First-principles data

| formula | space group | system | theory | remark | result | observed |
|---|---|---|---|---|---|---|
| orthorhombic copper germanate | No. 51 | -1.5% uniaxial strain along [010] | rVV10 | not the ground state | cell volume per atom 12 Å3/atom | unstrained CuGeO3 (Pmma): volume = 11.98 Å³/atom (diffraction) |
| LiHfPtTl | No. 216 | - | PBEsol | - | frequency of the lowest Γ-point optical mode (negative values denote imaginary frequencies) 123.2 1/cm; direction-averaged optical dielectric constant 18.51; n$_{avg}$ (long-wavelength limit, mean over directions) 4.302; birefringence (n$_{e}$ − n$_{o}$) 0.000 | - |
| HgIn$_{4}$Sb$_{4}$S | No. 160 | - | r²SCAN | - | theoretical density 5.830 g/cc; avg. NN distance r$_{NN}$ 2.738 Å; lattice parameter a 4.589 Å; unit-cell edge length c 55.24 Å; average Sb-site bond length (4 nearest neighbors) 2.816 Å | - |
| Pt$_{2}$Al$_{3}$ | No. 139 | on the lattice of Co2Al3 | r²SCAN | - | D(E) averaged from about 0.2 eV below to about 0.2 eV above E$_{F}$ 0.188 states/eV per atom | - |
| Ti$_{3}$Cu$_{2}$ | No. 139 | - | HSE03 | - | D(E) averaged from about 0.2 eV below to about 0.2 eV above E$_{F}$ 0.835 states/eV per atom | - |
| LiTiPdAl | No. 216 | - | mTASK | - | electron effective mass m* 3.00 m_0 | - |
| Cu4Si | Cmmm | - | PET-MAD-S 1.6 (machine-learned potential) | without LO-TO splitting | highest optical phonon frequency at Γ 366 1/cm | - |
| RbSiH$_{2}$ | No. 5 | - | r²SCAN | - | heat of formation -0.2 eV per atom | - |
| Er$_{2}$SbO$_{2}$ | No. 139 | on the lattice of La2SbO2 | PBEsol | - | avg. NN distance r$_{NN}$ 2.545 Å; average Er-site bond length (4 nearest neighbors) 2.245 Å | - |
| Co$_{2}$NiSi$_{3}$P$_{6}$ | No. 5 | at 8 GPa | PBEsol | - | D(E) averaged from about 0.4 eV below to about 0.4 eV above E$_{F}$ 0.446 states/eV per atom | - |
| K$_{2}$P$_{2}$SO$_{5}$ | No. 44 | - | PBEsol | - | electron effective mass m* 0.63 m_0 | - |
| SnSi$_{5}$ | No. 119 | +1.5% uniaxial strain along [001] | PBEsol on HSE06 bands with spin–orbit coupling | doubtful | μ$_{n}$ (directional avg., T = 300 K) 1161 cm2/V·s; μ$_{n}$ (∥ stress, 300 K) 1536 cm2/V·s; μ$_{n}$ (⊥ stress, avg., 300 K) 974.2 cm2/V·s; one-third of the trace of the hole mobility tensor at room temperature 4508 cm2/V·s; μ$_{h}$ along the stress axis at room temperature 4252 cm2/V·s | - |
| CaCdSi | No. 216 | on the lattice of CaMgSi | HSE06 | - | calculated min. direct gap 1.174 eV | - |
| InSnBi | F-43m | - | OFR2 | - | heat of formation 0.2 eV per atom | - |
| B2Ga2Al3P7 | R3m | - | PBEsol | - | cell volume per atom 18 Å3/atom | - |
| SrMgO2 | P4/nmm | - | PBEsol | without LO-TO splitting | highest optical phonon frequency at Γ 623 1/cm | - |
| Hg$_{2}$MoWO$_{8}$ | No. 5 | - | HSE06 | doubtful: it includes the strain energy of another functional's geometry | mixing energy relative to HgWO$_{4}$ and HgMoO$_{4}$ in the C2/c structure -0.368 meV atom⁻¹ | - |
| BaCuZnAl | No. 160 | - | PBEsol | - | frequency of the lowest Γ-point optical mode (negative values denote imaginary frequencies) 63.15 1/cm; phonon-induced electrical resistivity parallel to the basal plane at room temperature 22.02 μΩ-cm; phonon-limited resistivity along the c axis at room temperature 64.70 μΩ-cm; EPC constant λ 0.536; electron mean free path at room temperature 6.782 nm | - |
| Ca$_{2}$MnAg$_{3}$Ge$_{4}$ | No. 21 | - | HSE06 | - | magnetic moment 0.4 μB/atom | - |
| VZr$_{2}$S$_{6}$ | No. 162 | - | HSE06+D3(BJ) | - | largest on-site spin moment 1.062 Bohr magnetons | - |
| LiAgO | No. 216 | - | LDA | without LO-TO splitting | highest optical phonon frequency at Γ 264 1/cm | - |
| Na$_{3}$WO$_{3}$F$_{3}$ | No. 146 | +2.4% uniaxial strain along [0001], other dimensions held | PBEsol | - | frequency of the lowest Γ-point optical mode (negative values denote imaginary frequencies) 122.4 1/cm; direction-averaged optical dielectric constant 2.462; n$_{avg}$ (long-wavelength limit, mean over directions) 1.569; birefringence (n$_{e}$ − n$_{o}$) -0.083 | - |
| B2 NiMn | No. 221 | +1.5% uniaxial strain along [111] | HSE06 | - | frequency of the lowest Γ-point optical mode (negative values denote imaginary frequencies) 240.4 1/cm | - |
| Cd$_{5}$Se$_{4}$Te | No. 139 | - | BEEF-vdW | - | D(E) averaged from about 0.2 eV below to about 0.2 eV above E$_{F}$ 0.255 states/eV per atom | - |
| ScNi$_{5}$ | No. 216 | +1.6% biaxial strain in the (111) plane | rSCAN | - | calculated E$_{g}$ 0.0 eV | - |
| Ga3BP4 | R3m | - | HISS | - | calculated min. direct gap 1.956 eV | - |
| Au$_{6}$As$_{3}$Te$_{2}$Se | No. 8 | - | PBEsol | - | avg. NN distance r$_{NN}$ 2.581 Å; unit-cell edge length c 6.589 Å; mean distance between the As site and its first-shell neighbors 2.758 Å | - |
| Al2GeS | I-42d | -0.5% biaxial strain in the (110) plane | LDA | - | cell volume per atom 21 Å3/atom | - |
| In$_{3}$P$_{2}$ | No. 166 | - | GFN1-xTB (tight binding) | without LO-TO splitting | highest optical phonon frequency at Γ 283 1/cm | - |
| Ga₂AlBi₃ | Pmm2 | - | PBEsol | without LO-TO splitting | highest optical phonon frequency at Γ 284 1/cm | - |
| Mg2CdZn2S5 | I-4m2 | +3% biaxial strain in the (001) plane, other dimensions held | PBEsol | without LO-TO splitting | highest optical phonon frequency at Γ 377 1/cm | - |
| Mg2AgAlSe4 | I-42m | - | r²SCAN | without LO-TO splitting | highest optical phonon frequency at Γ 357 1/cm | - |